Pb<sub>2</sub>SbVO<sub>6</sub> in Amm2, #38 (+2.25% biaxial strain in the (100) plane) was studied in r2SCAN, where its computed band gap equals 1.8 eV.
Within HSE06, In<sub>3</sub>AuAs<sub>2</sub>Se<sub>2</sub> in P-4m2, #115 is found to have a computed band gap of 0.0 eV.
cubic double perovskite WCdSr<sub>2</sub>O<sub>6</sub> in Fm-3m, #225 (at 2 GPa) was studied in r2SCAN, where its computed band gap equals 3.4 eV.
In the lab, AlN (adamantine, P63mc) shows a band gap of 6.2 eV (300 K). aluminum nitride in P6<sub>3</sub>/mmc, #194 was studied in GW (G₀W₀@PBE), where its computed band gap equals 6.3 eV.
AgLuS<sub>2</sub> in I4<sub>1</sub>/amd, #141 was studied in PBE, where its computed band gap equals 0.7 eV.
Within SCAN, ordered Hf<sub>0.75</sub>Ti<sub>0.25</sub>N in Pm-3m, #221 is found to have a computed band gap of 0.0 eV.
Within HSE06@PBE, ordered In<sub>0.25</sub>Ga<sub>0.5</sub>Al<sub>0.25</sub>As in Cm, #8 is found to have a computed band gap of 1.3 eV.
GeSiO<sub>3</sub> in Pm-3m, #221 was studied in HSE06, where its computed band gap equals 3.5 eV.
In the lab, ZrSi2 (Cmcm) shows a band gap of 0 eV (metallic, no gap). C49 zirconium disilicide was studied in r2SCAN, where its computed band gap equals 0.0 eV.
A 2D slab of lanthanum dibromide (+1% biaxial strain in its plane) was studied in PBEsol, where its computed band gap equals 0.0 eV.
Within HSE06@PBE, a 2D slab of Bi<sub>3</sub>SbTe<sub>6</sub> (+3.2% biaxial strain in its plane) is found to have a computed band gap of 1.0 eV.
Measurements on unstrained SrTiO3 (perovskite, Pm-3m) find a band gap of 3.27 eV. Within LDA, tausonite (strontium titanate) (-3% biaxial strain in the (111) plane) is found to have a computed band gap of 1.8 eV.
HfTi2VO8 in Cmm2 was studied in revPBE, where its computed band gap equals 0.0 eV.
Within HSE06@PBE, ordered W<sub>0.25</sub>Mo<sub>0.75</sub>Te<sub>2</sub> in Pmm2, #25 (+0.8% biaxial strain in the (010) plane) is found to have a computed band gap of 1.1 eV.
Within PBE, VCoRuSi<sub>6</sub> in P3m1, #156 is found to have a computed band gap of 0.0 eV.
Within PBE, Ni<sub>3</sub>PdSi<sub>4</sub> in Pm, #6 (+1.5% biaxial strain in the (001) plane, other dimensions held) is found to have a computed band gap of 0.0 eV.
Within LDA, GaRu<sub>2</sub>P in P2<sub>1</sub>, #4 (-1% uniaxial strain along [001]) is found to have a computed band gap of 0.0 eV.
Within HSE06, tellurium dibromide in P4<sub>2</sub>/mnm, #136 (at 1 GPa) is found to have a computed band gap of 1.4 eV.
BeLiAs in P4/nmm, #129 (+2.25% biaxial strain in the (110) plane, other dimensions held) was studied in HSE06@PBE, where its computed band gap equals 1.7 eV.
Within PBE0@PBE, matlockite-type SrFCl is found to have a computed band gap of 8.1 eV.
Within LDA, Li2AgAl in Fm-3m is found to have a computed band gap of 0.0 eV.
Ta<sub>3</sub>SbO<sub>10</sub> in Pm, #6 (+2.25% uniaxial strain along [010], other dimensions held) was studied in HSE06@PBE, where its computed band gap equals 2.3 eV.
Within HSE06@PBE, ordered AlAs<sub>0.875</sub>Sb<sub>0.125</sub> in Pm, #6 (+2% biaxial strain in the (001) plane, other dimensions held) is found to have a computed band gap of 1.8 eV.
Measurements on BN (P63/mmc) find a band gap of 6.0 eV (hexagonal (α-BN), approximate). h-boron nitride was studied in HSE03, where its computed band gap equals 4.5 eV.
W<sub>3</sub>NbS<sub>3</sub>Se<sub>5</sub> in Cm, #8 (-1.5% uniaxial strain along [001]) was studied in GFN1-xTB (tight binding), where its computed band gap equals 0.0 eV.
Within HSE06@PBE, ordered WSe<sub>1.75</sub>Te<sub>0.25</sub> in Pm, #6 (+1.6% biaxial strain in the (001) plane, other dimensions held) is found to have a computed band gap of 1.2 eV.
Within PBE, Nb<sub>2</sub>Pb<sub>4</sub>O<sub>9</sub> in P-3m1, #164 is found to have a computed band gap of 2.4 eV.
Measurements on InF3 (R-3c) at ambient pressure find a band gap of 8.2 eV. indium fluoride in P-3m1, #164 (at 12 GPa) was studied in r²SCAN+D3(BJ), where its computed band gap equals 4.6 eV.
Within PBEsol, NiCoTaSi<sub>2</sub> in I-4m2, #119 is found to have a computed band gap of 0.0 eV.
In experiments on LiI (Fm-3m) at ambient pressure, the optical gap is 5.94 eV (lowest exciton peak). Within PBE, LiI in Fm-3m (at 4 GPa) is found to have a computed band gap of 4.4 eV.
A sheet of WTe2 was studied in WC, where its computed band gap equals 1.2 eV.
Al<sub>8</sub>CuRuMo<sub>2</sub> in Pmm2, #25 (+1% biaxial strain in the (001) plane) was studied in PBEsol, where its computed band gap equals 0.0 eV.